DFT results

compound	symmetry	system	functional	remark	volume [Å³ per atom]	lab value
HgSnAs2	I-42d	-	hybrid DFT (HSE06)	-	28.4	-
Hf3As4	I-43d	-	hybrid DFT (HSE06)	-	19.0	-
Fe2WZr	P4/mmm	-	hybrid DFT (HSE06)	doubtful	15.8	-
wurtzite MgTe	-	-	TM	-	33.2	volume 32.42 Å³/atom (diffraction)
SnGe5Si2	Amm2	-	GFN1-xTB (tight binding)	-	24.6	-
Co2NiAl3	P4/mmm	-	DFT (r2SCAN)	-	11.4	-
Al2GaP2Sb	I-4m2	at 2 GPa	PET-MAD-S 1.6 (machine-learned potential)	-	22.5	-
Bi4SeTe5	C2/m	-	r2SCAN+D3(BJ)	-	34.0	-
FeCrV4	P4/mmm	-	DFT (LDA)	-	11.7	-
GaZn2NO2	Cmc21	-	hybrid DFT (HSE06)	-	11.8	-
Ba3Sr3O2Se4	C2	-	MACE-MPA-0+D3(BJ) (machine-learned potential)	-	28.1	-
ScAg2CsP2O8	P-3m1	-	DFT (PBEsol)	-	13.6	-
Ga3P2As	P3m1	-	GFN1-xTB (tight binding)	-	23.0	-
IrPSe	P213	-	PET-OMat-S (machine-learned potential)	-	16.7	-
Zr4NiCu3	P4/mmm	-	PET-OMat-S (machine-learned potential)	-	17.1	-
ZrMoN	P4/nmm	-	DFT (PBEsol)	-	13.2	-
AlPOTeSe2	P1	-	DFT (PBEsol)	-	24.8	-
SnSi3CGe3	P3m1	-	DFT (PBEsol)	-	19.8	-
ScOBr	C2/m	-	HSE06+D3(BJ)	-	19.0	ScOBr (Pmmn): volume 20.36 Å³/atom (293 K, diffraction)
Al2Fe3Si	P4/mmm	-	DFT (r2SCAN)	-	11.5	-
In2Cu	R-3m	-	DFT (PBEsol)	-	20.6	-
CsCl-type CoTi	-	+1% biaxial strain in the (110) plane	DFT (PBEsol)	-	12.9	-
WO3	P-421m	-1.5% biaxial strain in the (001) plane	DFT (r2SCAN)	-	13.8	unstrained WO3 (P21/c): volume 13.22 Å³/atom (diffraction)
GaHg2Y3	P4/mmm	-	r2SCAN+D3(BJ)	-	24.1	-
GeSb3	R-3m	-	DFT (PBEsol)	-	27.3	-
HfSiO4	I41/amd	-	DFT (LDA)	-	10.6	volume 10.73 Å³/atom (diffraction)
BaSrAg2Ga2	P-3m1	-	hybrid DFT (HSE06)	-	28.3	-
BiGaO3	Pcca	-	PET-OMAD-S (machine-learned potential)	-	13.8	-
full-Heusler BiAuSr2	-	-	DFT (r2SCAN)	-	31.7	-
rock salt MgSe	-	-	DFT (PBEsol)	-	20.2	-
Ta6C5	C2/m	-2% biaxial strain in the (001) plane	r2SCAN+SOC	-	11.7	-
Ga2SbS4	I4/m	+0.8% biaxial strain in the (001) plane	mBEEF	-	26.0	-